Computed values

* intermetallic Ca2Mg3Zn (R-3m, #166): DFT (PBEsol) (remark: without LO-TO splitting) maximum zone-center phonon frequency (no LO-TO splitting) 304 cm^-1
* calcium nitride (C2/m, #12): DFT (PBEsol) (remark: without LO-TO splitting) maximum zone-center phonon frequency (no LO-TO splitting) 529 cm^-1
* AgGeSeS2 (C2/m): HSE06+D3(BJ) volume per atom 22.0 A^3/atom
* stannite-type CZTSe: HSE06 hybrid DFT (remark: doubtful: it includes the strain energy of another functional's geometry) ΔHf -0.52 eV per atom [experimental value: Cu2ZnSnSe4 (I-4): formation enthalpy -391.91 kJ/mol (298 K, calorimetry from elements)]
* BaLaCuSe3 (barium lanthanum copper selenide) (Cmcm, #63): HSE06 hybrid DFT (remark: without LO-TO splitting) maximum zone-center phonon frequency (no LO-TO splitting) 183 cm^-1
* monoclinic nickel tungstate: HSEsol (remark: not the ground state) volume per atom 10.4 A^3/atom [experimental value: volume 10.65 Å³/atom (diffraction)]
* CaAlGaTe4 (Ama2): r2SCAN meta-GGA hole effective mass (harmonic mean over directions) 0.475 m_e, maximum zone-centre phonon frequency ω_max of the modelled cell 333.5 cm^-1, alloy formation enthalpy from the Cccm parent compounds CaAl2Te4 and CaGa2Te4 1.444 meV atom⁻¹
* trigonal barium disilicide (P-3m1, #164), +3.6% shear strain between [0001] and [1-100]: PET-MAD-S 1.6 (machine-learned potential) softest optical mode frequency at q = 0 (negative if unstable) 119.1 cm^-1
* kesterite BeCu2SnS4: r2SCAN+SOC ΔHf -0.64 eV per atom
* AgCd2InS4 (I-42m), -4.5% biaxial strain in the (001) plane: r2SCAN meta-GGA computed VBM–CBM gap 1.09 eV
* In3Sn2PbSb3 (indium tin lead antimonide) (R3, #146): DFT (PBEsol) volume per atom 28.7 A^3/atom
* BN (Fmm2): GW (G₀W₀@HSE06) computed direct band gap 6.837 eV [experimental value: BN (hexagonal (layered), P63/mmc): smallest direct gap 6.42 eV (film, 300 K, photocurrent excitation spectroscopy)]
* V2S (P4/nmm): HSE03+SOC computed VBM–CBM gap 0.00 eV
* MnCo2FeN (manganese cobalt iron nitride) (P4/mmm, #123): DFT (PBEsol) volume per atom 10.0 A^3/atom
* La2Cu2I (lanthanum copper iodide) (P-6m2, #187), on the lattice of La2Ni2I: r2SCAN meta-GGA (remark: doubtful: two programs disagree under PBEsol) c-axis Drude plasma frequency 1.212 eV, ρ0λ along c 79.64 10⁻¹⁶ Ω m²
* In2SiSTe2 (Fmm2, #42): r2SCAN-L computed VBM–CBM gap 0.00 eV
* ScGe2SbSe4S (Cm, #8): HSE12+SOC computed VBM–CBM gap 1.07 eV
* B2 VRu (Pm-3m), +3% uniaxial strain along [111]: GW (G₀W₀@PBEsol) electronic density of states near the Fermi level (within about 0.2 eV) 1.729 states/eV per atom, avg. Fermi velocity vF 2.593 10⁵ m/s
* VWSe3Te (P3m1): rVV10 c13 12.78 GPa, c33 53.17 GPa, c44 11.20 GPa, maximum local spin moment 0.853 Bohr magnetons, Voigt-Reuss-Hill Poisson ratio ν_VRH 0.259
* MgGe2 (R-3m): HSE06 hybrid DFT volume per atom 20.9 A^3/atom
* Y2InAlN4 (yttrium indium aluminum nitride) (P3m1, #156): DFT (PBEsol) K0 129 GPa
* Sr2Ni2Ru2SiGe3 (C2): r2SCAN meta-GGA density 6.719 g/cm^3, nearest-neighbor distance averaged over all atoms 2.525 angstrom, length of lattice vector a 5.745 angstrom, length of lattice vector b 11.08 angstrom, length of lattice vector c 5.750 angstrom, β (conventional cell) 90.15 deg
* Pb3P4 (lead phosphide) (P-43m, #215): r2SCAN meta-GGA (remark: without LO-TO splitting) maximum zone-center phonon frequency (no LO-TO splitting) 274 cm^-1
* Cd2HgZnTe4 (Amm2): Stillinger-Weber (force field) volume per atom 32.4 A^3/atom
* ZnBeSe2 (zinc beryllium selenide) (I-42d, #122): DFT (PBEsol) softest optical mode frequency at q = 0 (negative if unstable) 84.78 cm^-1, mean clamped-ion dielectric constant 6.725, long-wavelength index of refraction (isotropic average) 2.593, linear birefringence (e-ray index minus o-ray index) -0.037
* BaPdZn2Si (I4mm): AM05 electronic density of states near the Fermi level (within about 0.2 eV) 0.462 states/eV per atom
* InB4P3As2 (I-4m2): PET-MAD-S 1.6 (machine-learned potential) volume per atom 15.4 A^3/atom
* intermetallic Mn2CoGa (P4mm, #99): mTASK electronic density of states near the Fermi level (within about 0.2 eV) 0.655 states/eV per atom, avg. Fermi velocity vF 3.311 10⁵ m/s, DOS spin polarization near EF -55.48 %, maximum local spin moment 3.888 Bohr magnetons
* Cs2RbTlPd2S4 (Cm, #8), +3.38% shear strain between [001] and [010]: r2SCAN meta-GGA (remark: without LO-TO splitting) maximum zone-center phonon frequency (no LO-TO splitting) 318 cm^-1
* In2GaAlAsP3 (Cm, #8): rev-vdW-DF2 (remark: doubtful: it includes the strain energy of another functional's geometry) alloy formation enthalpy from the Cm parent compounds In2GaAlAs4 and In2GaAlP4 2.096 meV atom⁻¹
* Mo2Co (I4/mcm), on the lattice of Ta2Co: DFT (PBEsol) electronic density of states near the Fermi level (within about 0.2 eV) 1.196 states/eV per atom, Drude plasma energy ħω_p averaged over directions 3.616 eV, in-plane Drude plasma frequency 3.432 eV, c-axis Drude plasma frequency 3.958 eV, ρ0λ averaged over transport directions 9.923 10⁻¹⁶ Ω m², basal-plane resistivity scaling figure of merit (ρ0λ) 11.00 10⁻¹⁶ Ω m²
* Co2MnNiB2 (cobalt manganese nickel boride) (Fmm2, #42), +0.75% shear strain between [001] and [100]: DFT (PBEsol) (remark: without LO-TO splitting) maximum zone-center phonon frequency (no LO-TO splitting) 562 cm^-1